DFT results

formula & space group & theory & remark & result & expt. \\
\hline
barium samarium titanium oxide (BaSm$_{2}$Ti$_{4}$O$_{12}$) & Pm, No. 6 & r2SCAN+D4 & - & average volume per atom 12.1 A^3/atom & - \\
D0a Ni$_{3}$Nb & - & PBE+D3 & - & average volume per atom 12.0 A^3/atom & volume = 12.44 Å³/atom (diffraction) \\
schreibersite (Fe$_{3}$P) & - & B3LYP & - & cell parameter a 9.319 Å; c lattice constant 4.729 Å & a = 9.11, c = 4.46 Å (Fe3P type) \\
CeN & Fm-3m & HSEsol & - & average volume per atom 16.9 A^3/atom & volume = 15.73 Å³/atom (diffraction) \\
Cs2MgSn3Se8 & P212121 & optB88-vdW & - & average volume per atom 33.7 A^3/atom & volume = 33.29 Å³/atom (293 K, diffraction) \\
tetragonal InTlSe$_{2}$ & I4/mcm, No. 140 & revPBE & - & E$_{f}$ -0.51 eV atom⁻¹ & - \\
barium lanthanum zinc oxide (BaLa$_{2}$ZnO$_{5}$) & I4/mcm, No. 140 & revPBE+D3 & of the electrons alone, at long wavelengths & refractive index n 2.19; birefringence Δn 0.0282 & - \\
cubic CaRbF$_{3}$ & - & BEEF-vdW & - & E$_{f}$ -3.63 eV atom⁻¹ & - \\
alpha-GeSe & Pnma & MACE-MPA-0 (a learned potential that was trained on PBE), at its own relaxed structure and not DFT's & - & E$_{f}$ -0.24 eV atom⁻¹ & formation enthalpy = -50.3 kJ/mol, or -0.26066 eV/atom (298.15 K) \\
potassium red bronze (Mo$_{3}$KO$_{9}$) & - & PBE+U & in its own antiferromagnetic order & net spin moment 0.00 μB per atom & - \\
FeSi-type RuGe & - & r2SCAN+D4 & - & average volume per atom 14.2 A^3/atom & - \\
AsSeI & P21/c & HSE06 & - & calculated lowest direct bandgap 2.57 eV & - \\